We ran r²SCAN-L on Al5Zn in No. 51 and found that its volume is 15.7 Å³ per atom.
We ran HSE06+D3 on In3GaSe3S in No. 8 and found that its theoretical band gap is 1.47 eV.
We ran WC on MnGe2 in No. 139 and found that its magnetic moment is 0.34 μB per atom.
We ran optB88-vdW on Cd4Te3S in Pm-3m and found that its volume is 27.4 Å³ per atom.
When indium(II) sulfide in No. 194 (at a pressure of 4 GPa) is calculated with TASK, the theoretical band gap is 2.09 eV. Measurements on InS (Pnnm) at ambient pressure find a band gap of 1.9 eV (single crystal, 300 K, optical measurements).
We ran HSE06 on Ag5Ge in No. 155 and found that its theoretical band gap is 0.00 eV.
We ran GFN1-xTB (tight binding) on In5P4As in R-3m and found that its volume is 19.9 Å³ per atom.
When RuCo2IrRh2Al6 in No. 42 is calculated with PBEsol, the bulk modulus is 213 GPa.
When LaZrN2 in No. 166 is calculated with r2SCAN, the volume is 14.6 Å³ per atom.
When Pd3In2Sn3 in No. 166 (at a pressure of 10 GPa) is calculated with HSE06, the density of states within about 0.2 eV of the Fermi level is 0.311 states/eV per atom.
We ran r2SCAN on MgTiCdGa in No. 47 and found that its longest distance from Ti to its first shell of neighbours is 2.987 Å.
We ran HSE06+D3(BJ) on HfNbSnS6 in No. 8 (remark: doubtful: it includes the strain energy of another functional's geometry) and found that its formation energy is -1.14 eV per atom.
We ran DD-RSH-CAM on barium molybdate(VI) in No. 88 (at a pressure of 16 GPa) and found that its theoretical band gap is 6.98 eV. Experimentally, BaMoO4 (scheelite, I41/a) at ambient pressure has an optical gap of 4.3 eV (powder, solid-state synthesis at 900 C, crystallite size 154 nm, UV-Vis absorption).
When C4H20Cl6Ir2O6 in P-1 (+1.6% biaxial strain in the (001) plane) is calculated with HSE06+D3(BJ) (remark: doubtful), the hole mass (harmonic mean over directions) is 7.026 m_e.
We ran r2SCAN on PtNi4 in No. 139 (ferromagnetic) and found that its volume is 11.7 Å³ per atom.
We ran PBEsol+DMFT on Fe4Ni5 in No. 87 and found that its largest lasting moment of a d shell in the paramagnet is 1.938 μB and its largest instantaneous moment of a d shell is 2.425 μB.
We ran PBEsol on La2Pt3Ag3 in No. 38 (+3.6% (001) biaxial strain) and found that its volume is 20.5 Å³ per atom.
We ran rev-vdW-DF2 on LiAg2PCl6 in R3 (-3% biaxial strain in the (0001) plane) and found that its volume is 31.3 Å³ per atom.
When Mg3LaZr2 in P4/mmm is calculated with r2SCAN (remark: doubtful), the density of states within about 0.2 eV of the Fermi level is 1.012 states/eV per atom.
We ran CAM-B3LYP on C20H17N3O3 in No. 1 (at a pressure of 1.5 GPa) and found that its theoretical band gap is 6.87 eV.
When BaSeP2O8 in No. 12 ((001) plane strained biaxially by -4.5%, remaining dimensions unchanged) is calculated with optB88-vdW, the theoretical smallest direct gap is 3.290 eV.
We ran r2SCAN on BiAlBr6 in No. 148 (remark: doubtful) and found that its hole mass (harmonic mean over directions) is 1.130 m_e.
When BaNbO3 in No. 221 (at a pressure of 12 GPa) is calculated with r2SCAN, the lattice constant a is 4.022 Å, the density is 7.101 g/cm³, the mean distance to the nearest neighbour is 2.178 Å and the mean distance from the Nb site to its 6 nearest neighbours is 2.011 Å. In experiments on BaNbO3 (Pm-3m) at ambient pressure, a = 4.039 Å (diffraction).
We ran PET-OMat-S (machine-learned potential) on Co2Pt2NiAl in No. 12 and found that its formation energy is -0.32 eV per atom.